Computed values

Within r²SCAN, orthorhombic PbGe9 [Imm2] is found to have a formation energy of 0.07 eV/atom.

Within PBEsol, NbRuN2Br2 [P-6m2] is found to have a magnetic moment of 0.58 μB/atom.

Within rev-vdW-DF2, CdI2-type MnI2 (under 4 GPa) (remark: not the ground state) is found to have a change in volume of -12.47 %.

monoclinic Si6Ge5Sn [Cm] (shear strain of +4.5% between the [010] and [100] directions) was studied in GFN1-xTB (tight binding), where its energy relative to the unstrained cell equals 4.146 meV/atom and its shear stress equals 1.241 GPa.

hexagonal MgSnTe2 [P-6m2] (under 2 GPa) was studied in rev-vdW-DF2, where its volume equals 36.4 Å³/atom.

tetragonal Ni3Zn3FeGe [P4mm] was studied in PBEsol, where its magnetic moment equals 0.39 μB/atom.

SrNbO3 [Pm-3m] (on the lattice of SrTiO3) was studied in PBE (remark: doubtful), where its density of states within about 0.2 eV of the Fermi level equals 0.211 states/eV per atom.

Within PBE+U, monoclinic Fe3TbB4O12 [C2] is found to have a formation energy of -2.59 eV/atom.

trigonal Sc3YIn4N8 [P3m1] was studied in PBEsol, where its lattice constant a equals 3.590 Å, its lattice constant c equals 21.72 Å, its density equals 5.446 g/cm³ and its mean distance to the nearest neighbour equals 2.128 Å.

β-Sn3N4 [P63/m] (ε_biax = -3% in the (0001) plane) was studied in revPBE+D3(BJ), where its volume equals 16.4 Å³/atom.

trigonal Al2PBi [P3m1] (ε_biax = +0.8% in the (11-20) plane) was studied in SevenNet-0 (machine-learned potential), where its volume equals 26.3 Å³/atom.

Within LAK, trigonal Cd2SSe [P3m1] (ε_biax = -3% in the (0001) plane) is found to have a calculated band gap of 1.52 eV.

Within PBEsol, hexagonal AlScY2O6 [P-6m2] is found to have a lattice constant a of 3.509 Å, a lattice constant c of 11.72 Å, a density of 4.593 g/cm³ and a mean distance to the nearest neighbour of 2.007 Å.

Within PBE, monoclinic Cd3HgS4 [Cm] (with the lattice vectors of HgZn3S4) is found to have a hole mass (harmonic mean over directions) of 0.332 m_e.

cubic WO3 ((001) plane strained biaxially by +1%, remaining dimensions unchanged) was studied in rSCAN, where its energy relative to the unstrained cell equals 5.348 meV/atom and its mean in-plane stress, positive in tension equals 6.731 GPa.

Within PBE, tetragonal TiLaO2S [P4/mmm] is found to have a lattice constant a of 4.002 Å, a lattice constant c of 4.791 Å, a density of 5.429 g/cm³ and a mean distance to the nearest neighbour of 2.246 Å.

tetragonal Cd2STe [P4/mmm] was studied in PBE, where its density equals 6.445 g/cm³, its mean distance to the nearest neighbour equals 2.913 Å, its lattice constant a equals 4.120 Å, its lattice constant c equals 5.837 Å and its mean distance from the Cd site to its 6 nearest neighbours equals 2.915 Å.

Within r²SCAN, tetragonal GaNaSe2 [I4/mcm] (with the lattice vectors of NaGaTe2) (remark: without LO-TO splitting) is found to have a highest zone-center phonon of 254 cm-1.

Within RPBE, orthorhombic Ta2O5 [Cmmm] (under uniaxial strain of +3% in the [001] direction) is found to have a volume of 14.7 Å³/atom. In the lab, unstrained Ta2O5 (Pmmm) shows a volume of 12.73 Å³/atom (diffraction).

A 2D form of SnGeSeTe (εyy = +1.6%, other strain components zero, y in-plane and ⊥ shortest lattice vector) was studied in PBE, where its calculated band gap equals 0.72 eV.

hexagonal Be [P63/mmc] was studied in MACE-MPA-0 (machine-learned potential), where its elastic constant C44 equals 160.5 GPa, its Poisson's ratio (Hill average) equals 0.188, its longitudinal speed of sound in a polycrystal equals 13.40 km/s, its transverse speed of sound in a polycrystal equals 8.300 km/s and its elastic Debye temperature equals 1376 K. In the lab, it shows a C44 of 166.2 GPa (hexagonal, single crystal, 75 K), a Poisson's ratio of 0.05 (293 K), a longitudinal speed of sound of 13.13 km/s (polycrystal, up to 1.5 wt% BeO impurity, ultrasonic), a transverse speed of sound of 8.88 km/s (isotropic) and a Debye temperature of 1000 K (hcp, moderate-temperature value).

rhombohedral PbSiSb2 [R3m] was studied in SCAN, where its density of states within about 0.2 eV of the Fermi level equals 0.283 states/eV per atom and its mean Fermi velocity equals 5.633 10⁵ m/s.

orthorhombic Si4C3Ge [Amm2] (under uniaxial strain of +1% in the [001] direction) was studied in LDA, where its density of states within about 0.2 eV of the Fermi level equals 0.099 states/eV per atom.

4H-GaSe was studied in LDA, where its calculated smallest direct gap equals 0.728 eV. As measured, GaSe (P63mc) has a band gap of 3.5 eV (film, 1 layer, 77 K, scanning tunnelling spectroscopy).